We ran HSE06@PBE on SnSi2O6 (C222) and found that its theoretical direct band gap is 5.149 eV. When monoclinic AsLi2PS6 (Cm) ((100) biaxial strain, ε = +3%) is calculated with GW (G0W0 from PBE), the theoretical direct band gap is 3.324 eV. We ran r²SCAN on GeSi5 (Imm2) (+3.6% shear strain between [100] and [001]) and found that its theoretical direct band gap is 1.270 eV. We ran GW (G0W0 from PBE) on tetragonal ordered In0.5Al0.5P (P-4m2) ((001) biaxial strain, ε = -1.5%) and found that its theoretical direct band gap is 2.465 eV. Experiment gives In0.5Al0.5P (zincblende random alloy, F-43m) a smallest direct gap of 2.6 eV (film, low-temperature optical absorption). We ran HSE06@PBE on orthorhombic AlInMgO4 (Imma) (ε_[001] = +2%, uniaxial) and found that its theoretical direct band gap is 4.292 eV. When YGaN2 (P3m1) (at 3 GPa) is calculated with GW (G0W0 from PBEsol), the theoretical direct band gap is 1.825 eV. We ran PBE0@PBE on orthorhombic GeO8Zr3 (Immm) (ε_[010] = -1%, uniaxial) and found that its theoretical direct band gap is 4.629 eV. When Li2Co3NbO8 (R-3m) is calculated with PBEsol, the theoretical direct band gap is 0.765 eV. When GaAl2N3 (Cm) (+3.6% biaxial strain in the (001) plane) is calculated with PBE, the theoretical direct band gap is 2.655 eV. As measured, GaAl2N3 (alloy, P63mc) has a band gap of 4.87 eV (film, optical transmittance and reflectance). When rhombohedral Al4C3 (R-3m) is calculated with PBE+D3, the theoretical direct band gap is 2.070 eV. When cubic ordered AlAs0.25P0.75 (P-43m) ((111) biaxial strain, ε = -0.75%) is calculated with PBE0, the theoretical direct band gap is 2.620 eV. When tetragonal CdKSb (P4/nmm) ((001) biaxial strain, ε = -2%) is calculated with B3LYP, the theoretical direct band gap is 0.785 eV. We ran r2SCAN+rVV10 on trigonal Ge2MgO5Pb (P3m1) (remark: doubtful: it relaxed to a cell whose proportions differ from the given one's by over 8%) and found that its theoretical direct band gap is 0.408 eV. We ran HSE06@PBE on trigonal Ga3InN6Y2 (P31m) and found that its theoretical direct band gap is 2.409 eV. When orthorhombic ordered Ge0.5Si0.5O2 (Cmmm) (ε_[001] = -1.2%, uniaxial) is calculated with PBEsol, the theoretical direct band gap is 3.165 eV. We ran optB88-vdW on orthorhombic InN6Sc5 (Cmmm) ((100) biaxial strain, ε = +0.75%) and found that its theoretical direct band gap is 0.567 eV.